{"formula": "orthorhombic S3 Sb1 Sc1", "sg": "Pnma, No. 62", "xc": "r²SCAN+rVV10", "incompressibility [GPa]": 39}
{"formula": "orthorhombic Ca2 In1", "sg": "Pnma, No. 62", "xc": "r2SCAN", "density ρ [g/cm³]": 3.36, "energy relative to the most stable decomposition products [meV/atom]": -2, "cohesive energy of the solid [eV/atom]": 2.66, "DOS at EF [per eV per atom]": 0.65}
{"formula": "trigonal C6 Ca3 Fe2 Mg1 O18", "sg": "P-3, No. 147", "xc": "r2SCAN", "density ρ [g/cm³]": 3.16, "energy relative to the most stable decomposition products [meV/atom]": 9, "cohesive energy of the solid [eV/atom]": 5.87}
{"formula": "tetragonal Cu1 Sb2 Ti5", "sg": "I4/mcm, No. 140", "case": "(1 1 0)-oriented surface", "xc": "r2SCAN", "surface energy per unit area [J/m2]": 1.35}
{"formula": "cubic Cu3 Gd3 Sb4", "sg": "I-43d, No. 220", "xc": "r2SCAN", "density ρ [g/cm³]": 8.55, "energy relative to the most stable decomposition products [meV/atom]": -3, "cohesive energy of the solid [eV/atom]": 4.21}
{"formula": "monoclinic Cr1 F4", "sg": "C2/c, No. 15", "xc": "r²SCAN+U", "largest atomic magnetic moment [Bohr magnetons]": 1.55, "saturation magnetic polarisation Js [T]": 0.00, "energy of the lowest non-ferromagnetic order relative to the ferromagnetic state [meV per magnetic atom]": -3}
{"formula": "ScTeS", "sg": "Cmcm", "xc": "r²SCAN+rVV10", "volume per atom [Å3/atom]": 24.9}
{"formula": "orthorhombic H1 In1 O2", "sg": "Pmn2₁, No. 31", "xc": "r²SCAN+rVV10", "volume per atom [Å3/atom]": 9.9, "experimental value": "volume = 9.80 Å³/atom (diffraction)"}
{"formula": "tetragonal B1 Ce2 Pt2 Rh4", "sg": "P4/mmm, No. 123", "case": "(1 0 1)-oriented surface", "xc": "r2SCAN", "work function φ [eV]": 3.64}
{"formula": "nepheline (KNa₃Al₄Si₄O₁₆)", "xc": "r²SCAN+rVV10", "density ρ [g/cm³]": 2.75, "energy relative to the most stable decomposition products [meV/atom]": -5, "cohesive energy of the solid [eV/atom]": 6.03, "experimental value": "density = 2.571 g/cm³ (nepheline, hexagonal, single crystal, 298 K)"}
{"formula": "FeSi-type CoGe", "xc": "r²SCAN+DMFT at 600 K with a fixed double counting, paramagnetic", "DMFT-calculated electronic gap of the paramagnet [eV]": 0.0, "ratio of the DMFT effective mass to the band mass": 1.39, "γ per formula unit (DMFT) [mJ/(mol K²)]": 1.7, "instantaneous local moment (DFT+DMFT) [Bohr magnetons]": 1.358, "long-time local moment from DMFT [Bohr magnetons]": 0.12, "experimental value": "band gap = 0 eV (metallic, no gap)"}
{"formula": "rhombohedral Ca4 Cd1 S5", "sg": "R3m, No. 160", "xc": "GW (G₀W₀@r²SCAN)", "calculated band gap [eV]": 3.50}
{"formula": "alpha-Fe₂O₃", "xc": "r²SCAN+U", "modulus of rigidity (G) [GPa]": 92.8, "modulus of elasticity [GPa]": 243, "experimental value": "shear modulus = 92.8 GPa (hematite, 298 K), Young's modulus = 200 GPa (hematite, approximate)"}
{"formula": "monoclinic Al1 O4 P1", "sg": "P2₁, No. 4", "xc": "r2SCAN", "modulus of rigidity (G) [GPa]": 20, "modulus of elasticity [GPa]": 43, "experimental value": "Al1 O4 P1 (berlinite, P3121): shear modulus = 33 GPa (single crystal, 298 K, isotropic average)"}
{"formula": "PbZrO4", "sg": "Cmmm", "xc": "r2SCAN", "incompressibility [GPa]": 176}
{"formula": "tetragonal In4 Rb1", "sg": "I4/mmm, No. 139", "case": "(1 0 3)-oriented surface", "xc": "r2SCAN", "work function φ [eV]": 3.56}
{"formula": "tetragonal Cu2 Mg1 S4 Sn1", "sg": "I-42m, No. 121", "xc": "r2SCAN", "density ρ [g/cm³]": 4.00, "energy relative to the most stable decomposition products [meV/atom]": 20}
{"formula": "orthorhombic Ga4 S7 Sn1", "sg": "Pmn2₁, No. 31", "xc": "r2SCAN", "modulus of rigidity (G) [GPa]": 15, "modulus of elasticity [GPa]": 38}
{"formula": "orthorhombic Al1 C1 Ta3", "sg": "Cmcm, No. 63", "xc": "r2SCAN", "magnetic moment per atom [Bohr magnetons per atom]": 0.00}
{"formula": "Sr2OTe", "sg": "P4/nmm", "xc": "HSE06", "calculated direct band gap [eV]": 1.86, "density ρ [g/cm³]": 4.22, "energy relative to the most stable decomposition products [meV/atom]": 239}
{"formula": "cryolite-type Na3CuF6", "sg": "P21/c", "xc": "r²SCAN+U", "volume per atom [Å3/atom]": 11.9}
{"formula": "Hf4TiC5", "sg": "R-3m", "xc": "r2SCAN", "modulus of rigidity (G) [GPa]": 191, "modulus of elasticity [GPa]": 455}
{"formula": "Ca5Zn3", "sg": "I4/mcm", "xc": "r2SCAN", "incompressibility [GPa]": 29}
{"formula": "orthorhombic Hf2 Lu1 N1", "sg": "Cmmm, No. 65", "xc": "r2SCAN", "E_f [eV/atom]": -0.95}